Calculated properties

trigonal ordered Sr₀.₅Ca₀.₅Cd₂Sb₂ [P-3m1, No. 164], +1% biaxial strain in the (0001) plane, other dimensions held
functional: MACE-MPA-0 (machine-learned potential)
energy difference ΔE with respect to the unstrained lattice: 1.822 meV per atom
mean in-plane stress σ∥ (positive = tensile): 0.938 GPa

rock-salt TiN [Fm-3m], -1.5% uniaxial strain along [001]
functional: PET-OMAD-S (machine-learned potential)
energy difference ΔE with respect to the unstrained lattice: 3.774 meV per atom
axial stress under uniaxial loading (tensile positive): -8.929 GPa

LiCrS2 [P-3m1]
functional: HSEsol
remark: not the ground state
magnetic moment: 0.75 Bohr magnetons per atom

tetragonal In₃AsSb₂ [I-4m2, No. 119]
functional: PBEsol+D3(BJ)
remark: without LO-TO splitting
highest optical phonon frequency at Γ: 207 1/cm

YVO3 [P63/mmc]
functional: r²SCAN
magnetic moment: 0.40 Bohr magnetons per atom

cubic Cs₂CuF₆ [Fm-3m, No. 225], -3% biaxial strain in the (001) plane
functional: GGA-PBEsol
remark: doubtful
shortest bond length from F to its first coordination sphere: 1.809 Å
maximum distance from F to its first-shell neighbors: 1.903 Å
strain component in the direction normal to (001): 4.641 %

germanium monosulfide, two-dimensional crystal
functional: MACE-MPA-0 (machine-learned potential)
lowest ω_opt(Γ) (< 0 if imaginary): 82.73 1/cm

sulvanite-type Cu3TaS4 [P-43m]
functional: r²SCAN
lattice parameter along the a axis: 5.495 Å
theoretical density: 5.003 g/cm³
avg. NN distance rNN: 2.325 Å
experiment: a = 5.504 Å (powder)

rhombohedral NbSiC₂ [R3m, No. 160]
functional: GGA-PBE
electronic density of states near the Fermi level (within about 0.2 eV): 0.453 states/eV per atom
mean magnitude of the group velocity on the Fermi surface: 3.429 10⁵ m/s

rhombohedral Mg₆ZnS₇ [R-3m, No. 166]
functional: GGA-PBE
remark: doubtful: it includes the strain energy of another functional's geometry
enthalpy of formation: -1.28 eV per atom

HfTi3Si4 [P21/m], P21/m order with 40% unlike pairs
functional: GGA-PBE
V/N: 15.5 Å³ per atom

trigonal ordered GaSe₀.₇₅S₀.₂₅ [P3m1, No. 156]
functional: LDA
V/N: 22.8 Å³ per atom

triclinic ordered Hf₀.₇₅Zr₀.₂₅O₂ [P1, No. 1], +1.5% shear strain between [010] and [001]
functional: SevenNet-0 (machine-learned potential)
energy difference ΔE with respect to the unstrained lattice: 0.704 meV per atom
shearing stress: 1.277 GPa

WMoSeTe2S [P3m1]
functional: rev-vdW-DF2
remark: doubtful
electron effective mass: 0.55 mₑ

TiNbN2 [P4/mmm], +0.8% biaxial strain in the (110) plane
functional: r²SCAN
lattice parameter along the a axis: 3.076 Å
c-axis length: 4.359 Å
theoretical density: 6.795 g/cm³
avg. NN distance rNN: 2.163 Å
shortest bond length from Ti to its first coordination sphere: 2.163 Å
maximum distance from Ti to its first-shell neighbors: 2.187 Å

tetragonal Ga₃B₂N₅ [I-4m2, No. 119], +4.5% shear strain between [001] and [110]
functional: LAK
electron effective mass: 0.33 mₑ

orthorhombic Cu₃NbSe₂S₂ [Cmm2, No. 35]
functional: GGA-PBEsol
hole eff. mass (directional harmonic avg.): 0.608 mₑ

orthorhombic Ca₃Y₃Sn₂ [Pmmm, No. 47]
functional: PET-OMat-S (machine-learned potential)
remark: without LO-TO splitting
highest optical phonon frequency at Γ: 217 1/cm

tetragonal Pb₂ZrSnO₆ [I4/m, No. 87]
functional: mBJ
electron effective mass: 0.37 mₑ

orthorhombic VTaO₄ [Cmmm, No. 65]
functional: r²SCAN
electronic density of states near the Fermi level (within about 0.2 eV): 0.330 states/eV per atom
spin polarization near the Fermi level: 99.76 %
largest on-site spin moment: 1.832 Bohr magnetons

hexagonal niobium carbide [P-6m2, No. 187]
functional: MACE-MPA-0 (machine-learned potential)
stiffness matrix element C44: 48.69 GPa
Poisson's ratio (Voigt–Reuss–Hill average): 0.389
polycrystalline P-wave velocity: 7.772 km s⁻¹
S-wave velocity of the polycrystalline material: 3.319 km s⁻¹
θD from the mean sound velocity: 491.2 K
experiment: NbC (NaCl type, Fm-3m): Debye temperature = 637 K (298 K, diffraction, X-ray Debye-Waller factors); NbC (fcc, Fm-3m): Poisson's ratio = 0.21

Pt2SSe3 [P-1]
functional: r2SCAN+rVV10
electronic density of states near the Fermi level (within about 0.4 eV): 0.182 states/eV per atom

rhombohedral CoCuAl₂ [R3m, No. 160], +1% biaxial strain in the (10-10) plane
functional: GGA-PBE
magnetic moment: 0.26 Bohr magnetons per atom

GeSi4C5 [I-4m2]
functional: GFN1-xTB (tight binding)
stiffness matrix element C33: 319.5 GPa
stiffness matrix element C44: 167.4 GPa

trigonal Sn₂PtS₄Se₂ [P3m1, No. 156], at 4 GPa
functional: optB88-vdW
V/N: 21.1 Å³ per atom

hexagonal silica [P6₂22, No. 180], -2.25% uniaxial strain along [0001]
functional: non-SCC DFTB (tight binding)
energy difference ΔE with respect to the unstrained lattice: 1.965 meV per atom
axial stress under uniaxial loading (tensile positive): -2.074 GPa

Y2CoTiO6 [P4/mmm]
functional: GGA-PBE
V/N: 11.1 Å³ per atom

La3In [P63/mmc], -3.6% biaxial strain in the (10-10) plane
functional: GGA-PBE
electronic density of states near the Fermi level (within about 0.2 eV): 1.192 states/eV per atom

ZrTiS2Se2 [P3m1], -3% biaxial strain in the (0001) plane
functional: SevenNet-0+D3(BJ) (machine-learned potential)
energy difference ΔE with respect to the unstrained lattice: 15.60 meV per atom
mean in-plane stress σ∥ (positive = tensile): -3.997 GPa

tetragonal AuInSi [I4mm, No. 107], on the lattice of CuInSi
functional: r2SCAN+rVV10
electronic density of states near the Fermi level (within about 0.2 eV): 0.349 states/eV per atom
mean magnitude of the group velocity on the Fermi surface: 11.97 10⁵ m/s

rhombohedral ordered W₀.₅Mo₀.₅S₂ [R3m, No. 160], +3% biaxial strain in the (0001) plane, other dimensions held
functional: LDA
calculated minimum direct energy gap: 1.290 eV
experiment: unstrained W0.5Mo0.5S2 (alloy, P63/mmc): smallest direct gap = 1.86 eV (300 K, A exciton transition energy, exciton binding not added)

orthorhombic titanium dioxide [Pca2₁, No. 29], on the lattice of HfO2
functional: GGA-PBEsol
calculated minimum direct energy gap: 1.882 eV
experiment: unstrained TiO2 (anatase, I41/amd): smallest direct gap = 3.98 eV (experiment quoted from earlier work)